Simulation summary

PBE gives the Pd3Ir/Ir(111) surface a d-band center of -2.41 eV.
r2SCAN predicts that Nd4HfTi3O14 (space group R-3m) has a bulk modulus B_0 of 194 GPa.
HSE (33% exact exchange) defect energies in mass action predicts that lithium-doped CuI containing 20 mol% CuBr, with a dopant concentration of 10^16.5 cm⁻³, grown at 200 °C and anion share 0.9 (remark: an upper limit) has a log10 of the compensating charge density in e/cm³ of 12.
learned potential, on a structure that it relaxed and DFT didn't predicts that the (100) face of Br1 La1 S1 (space group P2_1/c, #14) has a CO adsorption energy from relaxation with a machine-learned potential of -0.47 eV.
r2SCAN+rVV10 predicts that the (331) surface of PtPbBi (space group F-43m) has an E_surf of 0.65 J m-2.
r2SCAN predicts that IrSe2 (space group C2/m) has an average volume per atom of 19.5 A^3/atom. When IrSe2 (Pnma) is measured, the volume is 19.35 Å³/atom (diffraction).
PBE predicts that N2 Sc1 Ta1 (space group P6_3/mmc, #194) has an average volume per atom of 10.8 A^3/atom.
r2SCAN+rVV10 predicts that Ca1 Si3 Th1 (space group Cmcm, #63) has a heat of formation of -0.62 eV per atom.
HSE (33% exact exchange) predicts that ZnTe, doped with 10^19.5 cm⁻³ Li, grown at 1000 °C with anion share 1 has an acceptor ionisation energy of 0.0447 eV.
r2SCAN gives the (201) surface of ZrOS (space group P213) an E_surf of 1.06 J m-2.
HSE06+D3 predicts that ordered K0.5Li0.5BiO3 (space group P-31m, #162) has a calculated smallest direct band-gap energy E_g,dir of 3.41 eV, a calculated density of 5.86 g/cm3 and an energy above the convex hull of competing phases of 62 meV per atom.
r2SCAN+rVV10 predicts that ordered Mg0.5Hg0.5O (space group P6_3/mmc, #194) has a heat of formation of -1.74 eV per atom.
r2SCAN+rVV10 gives Ba1 Ge1 Ni2 Si1 (space group Amm2, #38) a net spin moment of 0.00 μB/atom.
PBE gives Ba1 Bi1 Ca1 (space group I4/mmm, #139) a heat of formation of -0.86 eV per atom.
r2SCAN gives TmRhS3 (space group R-3) a heat of formation of -1.37 eV per atom.
r2SCAN gives Ca2P2S6 (space group P21/c) a heat of formation of -1.25 eV per atom.